{"formula": "Cs2CaSe2", "sg": "Ibam", "xc": "DFT-HSE06", "calculated minimum direct band gap [eV]": 3.424}
{"formula": "Cu2Sn3", "case": "(0001) film, about 8 Å thick, with Au for the outermost Cu", "xc": "DFT-r2SCAN", "calculated bandgap energy [eV]": 0.00}
{"formula": "Hf2ZrTiSe8", "sg": "P3m1", "case": "neutral V_Se (site 8 of 8), 36-atom supercell", "xc": "rVV10", "near-Fermi-level density of states (DOS, window half-width ≈ 0.4 eV) [states/eV per atom]": 0.397}
{"formula": "ZnInPS", "sg": "R3m", "case": "(11-20) surface, 8.0 Å film", "xc": "HISS", "ionization potential [eV]": 6.45}
{"formula": "Mg6Si2N", "sg": "Fm-3m", "xc": "PET-OMat-S (machine-learned potential)", "remark": "without LO-TO splitting", "highest phonon wavenumber at q = 0 (without LO–TO splitting) [cm-1]": 521}
{"formula": "Mg3Ag12Al", "sg": "P4/mmm", "case": "neutral Al-on-Mg antisite (site 2 of 2), 32-atom cell, from the pure elements", "xc": "SevenNet-l3i5 (machine-learned potential)", "defect formation energy [eV]": 0.31}
{"formula": "PbO", "sg": "P4/nmm", "xc": "r2SCAN+rVV10", "calculated largest gap near EF [eV]": 1.575, "calculated energy gap between occupied and unoccupied states [eV]": 1.575, "measured": "band gap = 1.96 eV (α, direct)"}
{"formula": "HfTa2Ge2(100) surface", "sg": "P4/mbm", "case": "3.5 Å thin film", "xc": "DFT-PBEsol", "surface formation energy [J m-2]": 2.51}
{"formula": "Mn2Ni9Sb", "sg": "P4/mmm", "case": "neutral Sb_Mn, relative to the pure elements, supercell of 48 atoms", "xc": "SevenNet-l3i5 (machine-learned potential)", "defect formation energy [eV]": -0.19}
{"formula": "SrVO3", "sg": "R-3m", "xc": "MACE-MPA-0 (machine-learned potential)", "volume per atom [A^3/atom]": 12.1, "measured": "SrVO3 (Pm-3m): volume = 11.33 Å³/atom (diffraction)"}
{"formula": "HfTaSeTeS2", "sg": "Pm", "xc": "DFT-HSE06", "near-Fermi-level density of states (DOS, window half-width ≈ 0.4 eV) [states/eV per atom]": 0.334}
{"formula": "Hf2Ta3Nb2C7", "sg": "R-3m", "case": "Si_C (next to 3 Nb and 3 Ta), 4.76% Si doping", "xc": "DFT-PBEsol", "near-Fermi-level density of states (DOS, window half-width ≈ 0.4 eV) [states/eV per atom]": 0.313}
{"formula": "Pb5Sn2Se2Te5", "sg": "Cm", "xc": "DFT-r2SCAN", "cell parameter a [Å]": 7.817, "lattice parameter b [Å]": 4.518, "lattice constant c [Å]": 25.94}
{"formula": "Ba3In4Ge2(010) surface", "sg": "C2/m", "case": "9.5 Å thin film", "xc": "DFT-PBEsol", "near-Fermi-level density of states (DOS, window half-width ≈ 0.2 eV) [states/eV per atom]": 0.598}
{"formula": "Ca2SiSe4", "sg": "Cmmm", "xc": "PET-OMat-S (machine-learned potential)", "Hill-averaged shear modulus GH [GPa]": 23.79, "VRH-averaged elastic modulus E [GPa]": 59.30, "Poisson's ratio (Hill)": 0.246, "polycrystalline P-wave velocity [km/s]": 4.416, "shear sound speed (polycrystalline) [km/s]": 2.562, "elastic Debye temperature θD [K]": 279.5}
{"formula": "LaPtO4", "sg": "P-1", "xc": "DFT-r2SCAN", "volume per atom [A^3/atom]": 14.4}
{"formula": "Lu2SnTe", "sg": "I-42d", "xc": "DFT-r2SCAN", "effective mass of electrons [m₀]": 1.01}
{"formula": "Pt5NiAl9", "sg": "P3m1", "case": "neutral V_Al (site 1 of 9), relative to the pure elements, supercell of 45 atoms", "xc": "DFT-HSE06", "remark": "doubtful: it includes the strain energy of another functional's geometry", "defect formation energy [eV]": 2.64}
{"formula": "MnRh2In", "sg": "P4/mmm", "case": "neutral Mn-on-In antisite, under -1% of biaxial strain in the (001) plane, 32-atom cell, from the pure elements", "xc": "SOGGA11", "remark": "doubtful: it includes the strain energy of another functional's geometry", "defect formation energy [eV]": 0.02}
{"formula": "SrMgH4", "sg": "Cmc21", "xc": "r2SCAN+rVV10", "remark": "doubtful: it includes the strain energy of another functional's geometry", "formation energy from the elements [eV/atom]": -0.51}
{"formula": "YNi2In(10-10) surface", "sg": "P63/mmc", "case": "11.3 Å thin film", "xc": "DFT-HSE06", "calculated bandgap energy [eV]": 0.00}
{"formula": "Hf2Ti2CN3", "sg": "P4/mmm", "case": "Si substituting for C, 1 in 4", "xc": "PET-OMAD-S (machine-learned potential)", "substitution energy E_sub [eV]": 3.15}
{"formula": "Ti8In(100) surface", "sg": "I4/mmm", "case": "8.9 Å thin film", "xc": "DFT-PBEsol", "near-Fermi-level density of states (DOS, window half-width ≈ 0.2 eV) [states/eV per atom]": 1.657}
{"formula": "HNiOCl(11-20) surface", "sg": "P63mc", "case": "5.0 Å thin film", "xc": "DFT-HSE06", "EA [eV]": 3.87}
{"formula": "Cs2AcYS4", "sg": "P2/m", "case": "As_S (next to 2 Ac and 1 Y), 1 out of 16", "xc": "DFT-HSE06", "calculated largest gap near EF [eV]": 1.247, "calculated energy gap between occupied and unoccupied states [eV]": 1.168, "total magnetic moment per cell [Bohr magnetons]": 1, "maximum local spin moment [Bohr magnetons]": 0.348}
{"formula": "CaNi4Sb2", "sg": "P42/mnm", "xc": "DFT-HSE06", "calculated bandgap energy [eV]": 0.00}
{"formula": "Pd4Au4Ag", "sg": "I4/mmm", "case": "(100) surface, 12.7 Å film", "xc": "DFT-r2SCAN", "near-Fermi-level density of states (DOS, window half-width ≈ 0.2 eV) [states/eV per atom]": 0.634}
{"formula": "Nb2Ga3Al3", "sg": "P-4m2", "case": "neutral Ga vacancy (site 3 of 3), 32-atom cell", "xc": "BEEF-vdW", "calculated energy gap between occupied and unoccupied states [eV]": 0.000}
{"formula": "NbW4CN4", "sg": "P3m1", "case": "P_N (site 3 of 4), 8.33% P doping", "xc": "DFT-HSE06", "near-Fermi-level density of states (DOS, window half-width ≈ 0.4 eV) [states/eV per atom]": 0.315}
{"formula": "SrTeF6", "sg": "C2/m", "xc": "DFT-HSE06", "formation energy from the elements [eV/atom]": -2.80}
{"formula": "Ba3ScTa2O9", "sg": "P-3m1", "case": "neutral O interstitial, 30-atom cell", "xc": "DFT-r2SCAN", "displacement d_max of the most displaced host atom [Å]": 1.008}
{"formula": "Nb12Ga6B5C", "sg": "P-31m", "xc": "revTPSS", "remark": "doubtful: it includes the strain energy of another functional's geometry", "ΔH_mix relative to Nb2GaC (P63/mmc) and Nb2GaB (P63/mmc) [meV atom⁻¹]": -9.825}